hexagonal NbMoS₂Se₂ in P-6m2, hexagonal, substitutional Sb on the Se site (Sb_Se), substituted fraction x = 1/8 | PET-OMat-S (machine-learned potential) (remark: doubtful: it includes the strain energy of another functional's geometry) | substitution energy: 1.59 eV
wurtzite CdSe in P63mc, (10-10) surface, 7.6 Å film | MACE-MPA-0 (machine-learned potential) | surface energy: 0.23 J/m²
trigonal ordered Cd₀.₂₅Zn₀.₇₅O in P3m1, trigonal, (11-20)-oriented surface, d_slab = 5.0 Å | LDA | ionization potential: 6.32 eV
trigonal EuZn₂As₂ (europium zinc arsenide) in P-3m1, trigonal | PBE+D3(BJ)+U | net magnetic moment: 1.40 μB per atom [measured: saturation moment per atom = 1.4 μB (trigonal, single crystal, 2 K, VSM magnetization)]
Hf3Ge2 in P4/mbm, (100) surface, 7.2 Å film | PBE | surface energy: 2.11 J/m²
tetragonal Hf-Cd compound Hf₂Cd in I4/mmm, tetragonal, (001)-oriented surface, d_slab = 20.6 Å | PBE | density of states within about 0.2 eV of the Fermi level: 1.022 states/eV per atom
rhombohedral Ga₄P₂AsSb in R3m, rhombohedral, (11-20)-oriented surface, d_slab = 4.0 Å | r²SCAN | calculated band gap: 1.86 eV
Hf₃TaTeSe₇, two-dimensional structure | PBE (remark: doubtful) | density of states within about 0.4 eV of the Fermi level: 0.321 states/eV per atom
rutile GeO₂ in P4₂/mnm, tetragonal, neutral Ge vacancy (V_Ge), oxygen-rich, 24 atoms/cell | PBE (remark: doubtful) | formation energy: 6.04 eV
monoclinic Sb₄SSe₃Te₂ in Cm, monoclinic, two-dimensional structure, 2L | r2SCAN+D3(BJ) | cleavage energy: 0.37 J/m²
As, substitutional Sb atom (Sb_As) in a sheet, substituted fraction x = 1/32 | PBEsol | mean distance from the doped site to its 3 nearest neighbours: 2.681 Å
triclinic Te₈I in P1, triclinic, middle pair | rev-vdW-DF2 (remark: doubtful: the cells may differ in a second way, such as a distortion that only some of them made, so their differences needn't come from the stated change) | interaction energy of the pair (negative for attraction): -0.357 eV
Sc3YAl2N6 in C2 | PBE | mean electronic relative permittivity: 8.790
tetragonal LaSi₂TaO₈ in I-4m2, tetragonal | MACE-MPA-0+D3(BJ) (machine-learned potential) | elastic constant C44: 60.68 GPa | Poisson's ratio (Hill average): 0.329 | longitudinal speed of sound in a polycrystal: 7.008 km/s | transverse speed of sound in a polycrystal: 3.537 km/s | elastic Debye temperature: 517.0 K
FeSi-type PtGa, (001)-oriented surface, d_slab = 5.0 Å | vdW-DF | work function: 4.74 eV
CoCu2 in C2/m, (100) surface, 18.4 Å film | PBE | net magnetic moment: 0.48 μB per atom
CdO, (10-10) film, about 12 Å thick, with Cu for the outermost Cd | r²SCAN | density of states within about 0.2 eV of the Fermi level: 0.065 states/eV per atom | spin polarisation near the Fermi level: -78.08 % | largest spin moment on one atom: 0.573 μB
orthorhombic RbAuSe (rubidium gold selenide) in Cmcm, orthorhombic, neutral Au vacancy (V_Au), +1.5% biaxial strain in the (001) plane, 24-atom supercell | LDA (remark: doubtful) | net spin moment of the cell: 0.223 μB | largest spin moment on one atom: 0.042 μB
hexagonal Sc3In in P63/mmc, neutral Sc interstitial, 24-atom cell, In-rich | PET-MAD-S 1.6 (machine-learned potential) | formation energy: 3.61 eV
GeSb2S4 in R3m | AM05 | calculated widest gap near the Fermi level: 0.205 eV | calculated gap between filled and empty levels: 0.205 eV
trigonal AuInTe₂ (gold indium telluride) in P3m1, trigonal, (11-20)-oriented surface, d_slab = 6.9 Å | PBE | surface energy: 0.15 J/m²
hexagonal MgTe (magnesium telluride) in P6₃mc, hexagonal, (10-10)-oriented surface, d_slab = 3.9 Å | LAK | ionization potential: 6.00 eV
3C-SiC in F-43m, In substituting for Si, 1 in 27 | r2SCAN+D3(BJ)-ATM (remark: doubtful) | net spin moment of the cell: 1 μB
cubic PdAs₂ (palladium arsenide) in Pa-3, cubic | PET-OMAD-S (machine-learned potential) | volume: 17.9 Å³ per atom [measured: volume = 17.87 Å³/atom (diffraction)]
tetragonal ordered Hf₀.₅Ti₀.₅N in P4/nmm, tetragonal, (100)-oriented surface, d_slab = 4.7 Å | PBE | work function: 3.52 eV
trigonal In₂GaP₃ (indium gallium phosphide) in P3m1, trigonal, substitutional Pb on the Ga site (Pb_Ga) (site 1 of 2), substituted fraction x = 1/6 | PBEsol+D3(BJ) | calculated gap between filled and empty levels: 0.000 eV
HfTi2N3 in Immm, (001) surface, 18.3 Å film | PBEsol | mean distance to the nearest neighbour: 2.107 Å | distance between the film's outermost nuclei: 16.73 Å | shortest distance between two atoms: 2.006 Å
Ti₂CGe MAX phase in P6₃/mmc, hexagonal, substitutional vanadium on the Ti site, substituted fraction x = 1/16 | PBE (remark: doubtful: the average over energy may be far from the value at the Fermi level itself, and can even change the other way) | density of states within about 0.4 eV of the Fermi level: 0.444 states/eV per atom
trigonal ordered InAs₀.₅Sb₀.₅ in P3m1, trigonal | PET-OMat-S+D3(BJ) (machine-learned potential) | formation energy: -0.07 eV per atom
trigonal MgGeN₂ in P3m1, trigonal, (11-20)-oriented surface, d_slab = 9.6 Å | HSE06@PBE | calculated smallest direct gap: 2.062 eV [measured: MgGeN2 (Pna21): band gap = 4.28 eV (film, optical transmittance)]
L12 AgAu₃ | PBEsol | volume: 16.9 Å³ per atom
monoclinic TiSnSSe₃ in Pm, monoclinic, two-dimensional structure, 3L | PBE+D3(BJ) | mean distance to the nearest neighbour: 2.540 Å | height between the outermost atoms: 15.10 Å | mean spacing of the layers: 5.966 Å